Simulation summary

Formula & Symmetry & System & Theory & Remark & Result & experiment \\
\hline
tetragonal WO$_2$ & I4$_1$/a & - & r2SCAN & - & ρ 10.76 g/cm3; mean nearest-neighbor separation 1.977 angstrom; c-axis length 5.535 angstrom; average distance from the W site to its 6 nearest neighbors 2.023 angstrom & WO2 (monoclinic, P21/c): density 10.8 g/cm³ (298 K) \\
CaSb2RuO6 & R3 & -3% uniaxial strain along [0001] & OFR2 & - & net magnetization 0.20 μB/atom & - \\
orthorhombic MnInSi & Pnma & - & PBEsol & doubtful: the gap is so narrow that the bands may be inverted & electron band mass 1.74 m_e & - \\
Pd6BiTe2 & I4mm & - & LDA & - & near-Fermi-level density of states (DOS, window half-width ≈ 0.2 eV) 0.617 states/eV per atom & - \\
rhombohedral As$_2$S$_2$Se & R$\bar{3}$m & - & HSE06+D3(BJ) & doubtful & electron band mass 0.19 m_e & - \\
rhombohedral Sr$_2$CoGe & R3m & - & MACE-MPA-0 (machine-learned potential) & - & mean atomic volume 30.5 Å^3/atom & - \\
scheelite-type LuVO$_4$ & I4$_1$/a & - & MS1 & - & median optical excitation energy 6.842 eV & - \\
Li3NbO8 & I-42m & - & PBEsol & - & formation enthalpy -1.43 eV/atom & - \\
tetragonal Nb$_4$Si$_4$BiSb$_3$ & I4mm & - & PET-OMat-S (machine-learned potential) & - & mean atomic volume 18.9 Å^3/atom & - \\
CH7N7O4 & Pc & -3% biaxial strain in the (001) plane & r2SCAN+D4 & doubtful & hole effective mass (harmonic mean over directions) 3.971 m_e & - \\
PbHf2ZrO7 & P21/m & - & HSE06 & - & formation enthalpy -3.21 eV/atom & - \\
tetragonal SrLaCu$_2$Ge$_{12}$ & I4/mmm & +1% biaxial strain in the (100) plane & r2SCAN & - & near-Fermi-level density of states (DOS, window half-width ≈ 0.4 eV) 0.391 states/eV per atom; energy relative to the unstrained structure 0.881 meV atom⁻¹; average in-plane stress (σ$_{xx}$ + σ$_{yy}$)/2 (tensile > 0) 0.558 GPa & - \\
rhombohedral V$_2$Hf$_2$C$_3$ & R3m & - & MACE-MPA-0 (machine-learned potential) & - & mean atomic volume 11.9 Å^3/atom & - \\
tetragonal CsCuBr$_3$ & I4/mmm & - & r2SCAN & - & mean atomic volume 30.9 Å^3/atom & CsCuBr3 (C2221): volume 30.98 Å³/atom (diffraction) \\
orthorhombic ordered Zn$_{0.5}$Cd$_{0.5}$S$_{0.5}$Se$_{0.25}$Te$_{0.25}$ & Aem2 & - & PET-OMat-S (machine-learned potential) & - & isotropic aggregate V$_S$ 2.037 km/s; Debye temperature derived from elastic moduli 228.7 K & - \\
BaSr2CdSb2O & I4mm & - & v2-sregTM & - & near-Fermi-level density of states (DOS, window half-width ≈ 0.2 eV) 0.155 states/eV per atom & - \\
downeyite (SeO$_2$) & - & - & Hartree-Fock & - & threshold energy for strong absorption (10 per micrometer) 13.49 eV; power reflection coefficient at 589 nm 5.365 %; refractive index at 589 nm 1.603; Im(ñ) at 589 nm 0.000; refractive index at 193 nm 1.667; Im(ñ) at 193 nm 0.000 & refractive index 1.76 (at 589 nm) \\
Cd5Zn2S6Se & R3m & - & PBEsol & - & hole effective mass (harmonic mean over directions) 0.298 m_e & - \\
orthorhombic MnFe$_3$CoNi$_3$ & Imm2 & - & PBEsol & - & computed bandgap 0.00 eV & - \\
trigonal W$_2$MoSe$_2$Te$_4$ & P3m1 & - & rev-vdW-DF2 & - & mean atomic volume 24.5 Å^3/atom & - \\
orthorhombic Ni$_3$O$_4$ & Cmmm & +3% biaxial strain in the (001) plane & PBEsol & - & mean atomic volume 9.7 Å^3/atom & - \\
orthorhombic Ag$_3$ZrSe$_4$ & Fmm2 & - & optB88-vdW & - & computed bandgap 0.00 eV & - \\
monoclinic EuMg$_5$ & C2/m & - & PBEsol & - & spin polarization around the Fermi energy 37.60 %; maximum local spin moment 7.004 Bohr magnetons; energy relative to the P6/mmm phase 28.49 meV atom⁻¹ & - \\
monoclinic ordered Ga$_{0.25}$Al$_{0.75}$P$_{0.75}$As$_{0.25}$ & Pm & - & PET-OMat-S (machine-learned potential) & - & mean atomic volume 21.5 Å^3/atom & - \\